Computed values

## CaSO4 [F-43m]
revPBE results
calculated smallest direct gap: 5.050 eV

## In<sub>2</sub>SeS [P-6m2], (0001) in-plane biaxial strain of -1.6%
HSE06@PBE results
calculated smallest direct gap: 1.501 eV

## ScLuTa<sub>2</sub>O<sub>8</sub> [P2], uniaxial strain ∥ [001]: +3%, transverse dimensions constant
DFT-PBEsol results
calculated smallest direct gap: 3.780 eV

## KZnLaH6 [P3m1]
r2SCAN+D3(BJ)-ATM results
calculated smallest direct gap: 2.065 eV

## Cd<sub>4</sub>S<sub>3</sub>Se [Pm]
DFT-r2SCAN results
calculated smallest direct gap: 1.429 eV

## La<sub>2</sub>Cl<sub>3</sub>I<sub>3</sub> [Amm2]
HSEsol results
calculated smallest direct gap: 2.710 eV

## HfNiSi [F-43m], at 4 GPa
PW91 results
calculated smallest direct gap: 1.133 eV

## InAl<sub>2</sub>As<sub>3</sub> [P3m1]
DFT-r2SCAN results
calculated smallest direct gap: 1.379 eV

## CsHgSbSe3 [Cmc21], +1% biaxial strain in the (100) plane
DFT (LDA) results
calculated smallest direct gap: 1.014 eV
experimental value: unstrained CsHgSbSe3 (Cmcm): band gap = 1.6 eV (powder, diffuse reflectance)

## MgSnO2 [P4mm]
PBE0@PBE results
calculated smallest direct gap: 3.593 eV

## LiOH [P4/nmm], -0.8% uniaxial strain along [110]
PBEsol+D3(BJ) results
calculated smallest direct gap: 4.261 eV

## GaAlN<sub>2</sub> [P3m1], (0001) in-plane biaxial strain of -1%
PBE+D3(BJ) results
calculated smallest direct gap: 2.960 eV

## GeTeO<sub>4</sub> [Cmmm], pressure: 20 GPa
MS2 results
calculated smallest direct gap: 1.625 eV

## rock-salt NaBr [Fm-3m], (001)-plane biaxial strain: -3.6%, cell clamped out of plane
HSE06@PBE results
calculated smallest direct gap: 5.545 eV
experimental value: unstrained NaBr (NaCl structure, Fm-3m): band gap = 7.5 eV (approximate value)

## YLuO<sub>3</sub> [R32], (11-20) in-plane biaxial strain of +2%
DFT-PBE results
calculated smallest direct gap: 4.291 eV

## K<sub>4</sub>AgAuBi<sub>2</sub> [C2/m], (100) in-plane biaxial strain of +0.5%
HSE06@PBE results
calculated smallest direct gap: 1.640 eV